Computed values

sodium arsenide (Na3As) in P6_3/mmc, No. 194 | PET-OMat-S (machine-learned potential) | mean atomic volume: 25.5 Å³ per atom [expt.: volume = 25.17 Å³/atom (diffraction)]